* Y-Mg compound YMg$_{2}$ (P6$_{3}$/mmc, hexagonal): MACE-MPA-0 (machine-learned potential) lowest q = 0 optical phonon frequency ν$_{opt}$ (minus sign if imaginary) 72.27 1/cm
* ordered Sn$_{0.75}$Si$_{0.25}$O$_{2}$ (R$\bar{3}$, rhombohedral), +3% uniaxial strain along [11-20], other dimensions held: mBJ electron effective mass m* 0.24 m0
* ordered GaP$_{0.5}$Sb$_{0.5}$ (R3m, rhombohedral), -3% biaxial strain in the (0001) plane, other dimensions held: PET-MAD-S 1.6 (machine-learned potential) E(ε) − E(0) 20.93 meV/atom, half-trace of the in-plane stress tensor (compression negative) -4.916 GPa
* 2H-tungsten(IV) selenide (P6$_{3}$/mmc, hexagonal), at 6 GPa: GW (G0W0@LDA) (remark: doubtful) theoretical bandgap energy 0.73 eV [expt.: WSe2 (layer-type, P63/mmc) at ambient pressure: band gap = 1.2 eV]
* Al2NP (P-6m2): PBE+D3(BJ) (remark: doubtful: the cell is unstable against strain in DFT) elastic modulus C$_{11}$ 156.8 GPa, elastic modulus C$_{12}$ 238.8 GPa, elastic modulus C$_{13}$ 32.30 GPa, elastic modulus C$_{33}$ 61.61 GPa, elastic modulus C$_{44}$ 11.77 GPa
* MnAu (Pm-3m), +1% uniaxial strain along [001]: PBE net magnetic moment μ 0.00 Bohr magnetons per atom
* TlGeBrI2 (Cm): LDA (VWN) theoretical bandgap energy 0.83 eV
* indium monoarsenide, -4.5% biaxial strain in the (001) plane: GFN1-xTB (tight binding) volume per atom 27.3 Å3/atom [expt.: unstrained InAs (F-43m): volume = 27.79 Å³/atom (diffraction)]